DFT results

Q: What does r2SCAN give for Zr₂Ag in I4/mmm, #139?
A: The DOS within ~0.2 eV of EF is 0.536 states/eV per atom and the Fermi-surface average of vF is 4.487 10⁵ m/s.

Task: estimate the PBEsol result for Cu₂TeSe in P3m1, #156.
Answer: DOS within ~0.4 eV of EF 0.335 states/eV per atom

Q: What does PBE give for LiCuO2 in C2/m?
A: The a-axis lattice constant is 5.894 angstrom, the unit cell dimension b is 2.729 angstrom, the lattice parameter c is 5.554 angstrom, the density ρ is 4.332 g/cm3, the average distance from each atom to its closest neighbor is 1.925 angstrom and the average distance from Li to its 6 nearest neighbors is 2.157 angstrom.

Q: What does PBE give for B2 ScAg in Pm-3m?
A: The a-axis lattice constant is 3.435 angstrom, the density ρ is 6.262 g/cm3, the average distance from each atom to its closest neighbor is 2.975 angstrom and the minimum interatomic distance is 2.975 angstrom.
In the lab, it shows a = 3.412 Å (experimental lattice constant quoted from earlier work).

Q: What does PBE give for a Nb atom occupying a Ti lattice site in Hf₃TiN₄ in Pm-3m, #221 (1 out of 4) (remark: doubtful: it includes the strain energy of another functional's geometry)?
A: The ΔE_sub is 1.3 eV.

Task: estimate the PBE result for Ti₂Ag in I4/mmm, #139.
Answer: atomic volume 17 A^3/atom

Task: estimate the PBEsol result for the (10-10) surface plane of PtAu in R-3m, #166 (4.1 Å slab).
Answer: DOS within ~0.2 eV of EF 1.010 states/eV per atom

Q: What does r2SCAN give for ThRh₂ in P6₃/mmc, #194?
A: The a-axis lattice constant is 4.704 angstrom, the lattice parameter c is 5.927 angstrom, the density ρ is 12.80 g/cm3, the average distance from each atom to its closest neighbor is 2.798 angstrom and the minimum interatomic distance is 2.716 angstrom.
Experimentally, it has a = 4.629, c = 5.849 Å (Ni2In type).